{"formula": "ZrSe2", "sg": "I41/amd", "xc": "SCAN", "remark": "doubtful: it includes the strain energy of another functional's geometry", "E − E(P42/nmc) [meV/atom]": -137.4}
{"formula": "orthorhombic Ga2PAs", "sg": "#31", "case": "+1% biaxial strain in the (001) plane", "xc": "GFN1-xTB (tight binding)", "volume per atom [Å³ per atom]": 23.4}
{"formula": "orthorhombic Na2PtO2", "sg": "#71", "case": "+2.4% biaxial strain in the (001) plane", "xc": "LDA", "volume per atom [Å³ per atom]": 13.3, "lab value": "unstrained Na2PtO2 (Immm): volume = 13.71 Å³/atom (diffraction)"}
{"formula": "Mg2Si", "sg": "Fm-3m", "xc": "PBEsol", "volume per atom [Å³ per atom]": 21.1, "lab value": "volume = 21.22 Å³/atom (diffraction)"}
{"formula": "cubic IrNiSi", "sg": "#216", "xc": "MACE-MPA-0 (machine-learned potential)", "enthalpy of formation [eV per atom]": 0.05}
{"formula": "rhombohedral Mo2Ru3", "sg": "#166", "case": "+2% biaxial strain in the (10-10) plane", "xc": "r2SCAN", "density of states N(E) averaged over approximately E_F ± 0.2 eV [states/eV per atom]": 1.175}
{"formula": "trigonal TaNbMo2Co8", "sg": "#156", "case": "+2% uniaxial strain along [1-100], other dimensions held", "xc": "r2SCAN", "density of states N(E) averaged over approximately E_F ± 0.4 eV [states/eV per atom]": 1.119, "spin polarization around the Fermi energy [%]": -28.80, "highest spin magnetic moment among all atomic sites [μB]": 1.907}
{"formula": "trigonal GePbC2", "sg": "#156", "xc": "LDA", "volume per atom [Å³ per atom]": 14.3}
{"formula": "WMo3O12", "sg": "Pm", "case": "+1.5% uniaxial strain along [100]", "xc": "rVV10", "calculated VBM–CBM gap [eV]": 1.72}
{"formula": "SnBiSbTe4", "case": "two-dimensional (2D) nanosheet, +1% uniaxial strain in its plane, at right angles to a shortest lattice vector", "xc": "PET-OMat-S (machine-learned potential)", "E_strain [meV/atom]": 0.392, "uniaxial stress as force per unit width (positive for tension) [N/m]": 0.526}
{"formula": "Na2AgNiF6", "sg": "P21/c", "xc": "PBE+U", "highest spin magnetic moment among all atomic sites [μB]": 1.790}
{"formula": "BaLa3As3S", "sg": "P-6m2", "xc": "MACE-MPA-0 (machine-learned potential)", "remark": "without LO-TO splitting", "highest-frequency Γ mode without LO–TO splitting [cm⁻¹]": 241}
{"formula": "willemite-II Si3N4", "xc": "PBEsol", "remark": "doubtful", "harmonic mean of the directional hole effective masses [m0]": 1.325}
{"formula": "rhombohedral Zr3N", "sg": "#167", "case": "-0.75% biaxial strain in the (0001) plane", "xc": "PET-OMAD-S (machine-learned potential)", "E_strain [meV/atom]": 1.420, "direction-averaged in-plane stress σ_ip (positive for tension) [GPa]": -1.745}
{"formula": "Mo2As2O", "sg": "R-3m", "case": "-1.5% uniaxial strain along [0001]", "xc": "PET-MAD-S 1.6 (machine-learned potential)", "volume per atom [Å³ per atom]": 19.6}
{"formula": "orthorhombic TiWO5", "sg": "#38", "xc": "r2SCAN", "largest O–ligand distance in the first coordination shell [Å]": 2.010}